First-principles data

Formula & Symmetry & Functional & Remark & Result & experimental value \\
\hline
CuF2·2H2O & C2/m & r²SCAN+rVV10 & - & site magnetic moment (max.) 0.76 μB; saturation magnetization 0.00 T; E(lowest non-FM order) − E(FM) -12 meV per magnetic atom & ordered moment = 0.8 μB (for Cu, neutron diffraction) \\
Li4Fe3WO8 & C2 & r²SCAN+U & - & site magnetic moment (max.) 3.41 μB; saturation magnetization 0.00 T; E(lowest non-FM order) − E(FM) -12 meV per magnetic atom & - \\
vanadyl molybdate & P4/n & r²SCAN+U & - & site magnetic moment (max.) 0.66 μB; saturation magnetization 0.00 T; E(lowest non-FM order) − E(FM) -13 meV per magnetic atom & ordered moment = 0.41 μB (for V, 2 K, neutron powder diffraction) \\
vanadium dioxide(M) & - & HSE06 & - & site magnetic moment (max.) 0.77 μB; saturation magnetization 0.39 T; E(lowest non-FM order) − E(FM) 9 meV per magnetic atom & - \\
Mn2Fe3Ti3O12 & P1 & r²SCAN+U & - & site magnetic moment (max.) 4.11 μB; saturation magnetization 0.77 T; E(lowest non-FM order) − E(FM) -81.8 meV per magnetic atom & - \\
Mg3SbN & P63/mmc & r²SCAN & the magnetic order is undecided & site magnetic moment (max.) 0.16 μB; saturation magnetization 0.02 T; abs(P(E_F)) 43 %; E(lowest non-FM order) − E(FM) 10 meV per magnetic atom & - \\
Na2GeVO5 & P4/nmm & HSE06 & - & site magnetic moment (max.) 0.71 μB; saturation magnetization 0.00 T; E(lowest non-FM order) − E(FM) -1 meV per magnetic atom & - \\
Br1 I1 Zr1 & R-3 & r²SCAN+rVV10 & - & site magnetic moment (max.) 0.24 μB; saturation magnetization 0.00 T; E(lowest non-FM order) − E(FM) -7 meV per magnetic atom & - \\
Co1 Fe1 Pt2 & I-4m2 & r²SCAN+rVV10 & - & site magnetic moment (max.) 3.27 μB; saturation magnetization 1.26 T; abs(P(E_F)) 50 %; E(lowest non-FM order) − E(FM) 95 meV per magnetic atom & - \\
Co1 O1 S1 Sr1 & P63mc & r²SCAN & - & site magnetic moment (max.) 2.19 μB; saturation magnetization 0.00 T; E(lowest non-FM order) − E(FM) -18 meV per magnetic atom & - \\
LiGdCuI5 & P-1 & r²SCAN & the magnetic order is undecided & site magnetic moment (max.) 7.01 μB; saturation magnetization 0.27 T; E(lowest non-FM order) − E(FM) 0.0 meV per magnetic atom & - \\
Cr1 Fe1 Na1 O5 & C2/c & r²SCAN & - & site magnetic moment (max.) 3.48 μB; saturation magnetization 0.00 T; E(lowest non-FM order) − E(FM) -284 meV per magnetic atom & - \\
CaEuBe3O5 & P3 & r²SCAN & the magnetic order is undecided & site magnetic moment (max.) 6.57 μB; saturation magnetization 0.69 T; E(lowest non-FM order) − E(FM) 0.0 meV per magnetic atom & - \\
B1 Ca2 Gd1 O5 & C2/m & r²SCAN & - & site magnetic moment (max.) 6.80 μB; saturation magnetization 0.00 T; E(lowest non-FM order) − E(FM) -3 meV per magnetic atom & - \\
Cl6 K2 Mn1 Na1 & P21/c & r²SCAN+U & - & site magnetic moment (max.) 3.79 μB; saturation magnetization 0.18 T; E(lowest non-FM order) − E(FM) 2 meV per magnetic atom & - \\
Ca2 Co3 Ge4 Si1 & Ibam & r²SCAN & - & site magnetic moment (max.) 1.00 μB; saturation magnetization 0.08 T; abs(P(E_F)) 6 %; E(lowest non-FM order) − E(FM) 3 meV per magnetic atom & - \\
Y12Pd2In3 & I4/mmm & r²SCAN & - & site magnetic moment (max.) 0.09 μB; saturation magnetization 0.04 T; abs(P(E_F)) 25 %; E(lowest non-FM order) − E(FM) 3 meV per magnetic atom & - \\
manganese sulfate & Fdd2 & r²SCAN+U & - & site magnetic moment (max.) 4.24 μB; saturation magnetization 0.00 T; E(lowest non-FM order) − E(FM) -6.4 meV per magnetic atom & MnSO4 (Cmcm): ordered moment = 4.8 μB (for Mn, at 4.2 K, by neutron diffraction, on a polycrystal) \\
vanadium tetrafluoride & I41md & r²SCAN+U+rVV10 & - & site magnetic moment (max.) 0.75 μB; saturation magnetization 0.19 T; E(lowest non-FM order) − E(FM) 3 meV per magnetic atom & - \\
V2Al & I4/mmm & r²SCAN & - & site magnetic moment (max.) 0.68 μB; saturation magnetization 0.00 T; abs(P(E_F)) 0.0 %; E(lowest non-FM order) − E(FM) -2 meV per magnetic atom & - \\
Cu(OH)F & P21/c & r²SCAN+rVV10 & - & site magnetic moment (max.) 0.71 μB; saturation magnetization 0.00 T; E(lowest non-FM order) − E(FM) -2 meV per magnetic atom & - \\
LiFeS2 & P3m1 & r²SCAN & - & site magnetic moment (max.) 3.47 μB; saturation magnetization 0.00 T; E(lowest non-FM order) − E(FM) -242 meV per magnetic atom & - \\
B2 Fe1 Mo1 Tc1 & Cmmm & r²SCAN & - & site magnetic moment (max.) 2.72 μB; saturation magnetization 0.00 T; abs(P(E_F)) 0.0 %; E(lowest non-FM order) − E(FM) -144 meV per magnetic atom & - \\
SrCrP & P4/nmm & r²SCAN+rVV10 & - & site magnetic moment (max.) 2.94 μB; saturation magnetization 0.00 T; abs(P(E_F)) 0.0 %; E(lowest non-FM order) − E(FM) -292 meV per magnetic atom & - \\